DFT results

Mo₂Ti₂V (R3̄m) by PET-OMAD-S (machine-learned potential) -> V/N 14.9 A^3/atom
Li2ZnSiO4 (C2/m) by MACE-MPA-0 (machine-learned potential) -> V/N 8.9 A^3/atom
C₈H₈OSe₂ (P1̄) by rVV10 -> V/N 10.8 A^3/atom
H₅InNb (Imma) by PBEsol -> V/N 9.5 A^3/atom
C₈H₁₂O₄ (P1̄) by PET-OMat-S+D3(BJ) (machine-learned potential) -> V/N 7.9 A^3/atom [observed: volume = 8.83 Å³/atom (296 K, diffraction)]
CuOsSc₂ (P4/mmm) by OFR2 -> V/N 16.6 A^3/atom
alpha-As, external pressure of 1 GPa by HSE06+D3(BJ) -> V/N 19.8 A^3/atom [observed: As (R-3m) at ambient pressure: volume = 21.53 Å³/atom (diffraction)]
Bi₅Sb₃Sc₁₀Te₂ (Amm2) by MACE-MPA-0 (machine-learned potential) -> V/N 26.5 A^3/atom